HSE03 predicts that the (010) surface of ordered Sc$_{0.75}$Al$_{0.25}$N [No. 12] (d$_{slab}$ = 6.2 Å) has an ionization potential (IP) of 3.92 eV.
DFT-LDA gives PdPtSi [No. 38] (remark: doubtful: it includes the strain energy of another functional's geometry) a formation energy of -0.71 eV/atom.
DFT (PBEsol) gives V$_\text{P}^{0}$ (site 4 of 5) in B$_{6}$P$_{5}$As [No. 8] (36-atom simulation cell, with respect to the elemental phases) a defect formation enthalpy ΔH$_{f}$ of 5.92 eV.
DFT-LDA predicts that the (100) surface of Zr2SiGe [Pmn21] (7.6 Å film) has a DOS near E$_{F}$ (about ±0.2 eV) of 0.500 states/eV per atom.
MACE-MPA-0 (machine-learned potential) gives the (001) surface of gallium bismuthide (GaBi) [No. 129] (d$_{slab}$ = 4.7 Å) a surface formation energy of 0.12 J/m².
HSE06 hybrid DFT gives an atomically thin sheet of zirconium disulfide (ZrS$_{2}$) an electron affinity of 5.06 eV.
DFT (PBE) gives the (110) surface of MoW$_{2}$Ge$_{2}$Si$_{4}$ [No. 44] (d$_{slab}$ = 9.3 Å) a DOS near E$_{F}$ (about ±0.2 eV) of 0.493 states/eV per atom.
SevenNet-0 (machine-learned potential) predicts that Ti6CN5 [C2/m] has a mean atomic volume of 9.7 Å^3/atom.
DFT (PBEsol) gives CuSiO3 [Cm] a mean separation ⟨d⟩ between copper and its 4 closest neighbors of 1.973 Å.
r2SCAN meta-GGA predicts that the (10-10) surface of Hf2TiC3 [P-3m1] (5.5 Å film) has a work function of 3.77 eV.
DFT (PBEsol) gives ScBN2 [P3m1] a largest normal-mode wavenumber at the simulation cell's Brillouin-zone center of 1159 cm^-1.
DFT-LDA gives the (001) surface of Sn$_{4}$Ni$_{3}$ [No. 12] (d$_{slab}$ = 9.9 Å) a DOS near E$_{F}$ (about ±0.2 eV) of 0.562 states/eV per atom.
PET-OMat-S (machine-learned potential) predicts that the (110) surface of SnHgTi$_{2}$ [No. 47] (d$_{slab}$ = 7.3 Å) has a surface formation energy of 0.95 J/m².
DFT (PBEsol) predicts that a neutral Si vacancy in ScInSi2O7 [C2] (33-atom cell) has a total magnetic moment per cell of 4 Bohr magnetons and a largest on-site spin moment of 0.779 Bohr magnetons.
HSEsol gives the (11$\bar{2}$0) surface of ordered AlP$_{0.5}$As$_{0.5}$ [No. 156] (d$_{slab}$ = 9.9 Å) a computed min. direct gap of 2.478 eV.
DFT (PBEsol) gives Be$_{2}$MgPN [No. 12] (remark: doubtful: the gap is so narrow that the bands may be inverted) an electron effective mass m* of 0.29 m_e.
r2SCAN meta-GGA predicts that the (110) surface of ReMoS$_{2}$Te$_{2}$ [No. 44] (d$_{slab}$ = 10.1 Å) (remark: doubtful: it includes the strain energy of another functional's geometry) has a surface formation energy of 0.45 J/m².
MACE-MPA-0 (machine-learned potential) predicts that V$_\text{Cd}^{0}$ in wurtzite cadmium selenide [No. 186] (in the selenium-rich limit, using a cell of 36 atoms) has a defect formation enthalpy ΔH$_{f}$ of 0.68 eV.
DFT (PBE) gives the (001) surface of rock salt niobium carbide (d$_{slab}$ = 13.4 Å) a work function of 3.73 eV. In the lab, NbC (Fm-3m) shows a work function of 4.1 eV.
PET-OMAD-S (machine-learned potential) predicts that Tl3AsSeS2 [Cm] has a Hill shear modulus of 9.65 GPa, an isotropic Young's modulus in the Voigt–Reuss–Hill (VRH) scheme of 25.65 GPa, a largest normal-mode wavenumber at the simulation cell's Brillouin-zone center of 342.2 cm^-1, a VRH Poisson's ratio of 0.329, a polycrystalline P-wave velocity of 2.253 km/s and a speed of sound (shear waves, polycrystal) of 1.138 km/s.
PBE+U gives TiSi$_{2}$O$_{6}$ [No. 5] (remark: doubtful: it includes the strain energy of another functional's geometry) a ΔE$_{mix}$ vs. P3221 SiO$_{2}$ and P3221 TiO$_{2}$ of 3.721 meV atom⁻¹.
DFT (PBEsol) predicts that the (110) surface of full-Heusler AlFeCo$_{2}$ (d$_{slab}$ = 6.0 Å) has a surface formation energy of 2.61 J/m².
HSE06@PBE predicts that cesium peroxide (CsO) [No. 71] has a computed largest gap near E$_{F}$ of 3.298 eV and a computed E$_{gap}$ (HOMO-LUMO) of 3.298 eV.
DFT (PBEsol) gives the (111) surface of actinium dihydride (AcH$_{2}$) [No. 225] (d$_{slab}$ = 6.7 Å) (remark: doubtful) a DOS near E$_{F}$ (about ±0.2 eV) of 0.598 states/eV per atom.